Calculations on AgCrP2Se6 in C2, No. 5 with PBE yield a hole mass (harmonic mean over directions) of 0.628 m_e and a largest spin moment on one atom of 3.098 μB.
Calculations on In2Ga4ScAlO12 in P1, No. 1 with PBE (remark: doubtful) yield a hole mass (harmonic mean over directions) of 3.721 m_e.
Calculations on NaBiCl4 in C2/m, No. 12 with PBE+D3(BJ) (remark: doubtful) yield a hole mass (harmonic mean over directions) of 2.210 m_e.
With PBE, we obtain for K2AgBi in Cmcm a hole mass (harmonic mean over directions) of 1.260 m_e.
Calculations on InGaAl4N6 in Cm, No. 8 with r2SCAN (remark: doubtful) yield a hole mass (harmonic mean over directions) of 0.919 m_e.
Calculations on a 2D sheet of W2MoS4Se2 in Cm, No. 8 (1 layer thick) with PBE+D3(BJ) yield a hole mass (harmonic mean over directions) of 0.506 m_e.
Calculations on orthorhombic GeS in Pnma with rSCAN yield a hole mass (harmonic mean over directions) of 0.477 m_e. Experiment gives GeS (Pnma) a hole mass of 2.44 m_e (orthorhombic layered, along c, 77 K, ARPES).
With PBE, we obtain for BiSi2NbO8 in I-4m2, No. 119 a hole mass (harmonic mean over directions) of 0.557 m_e.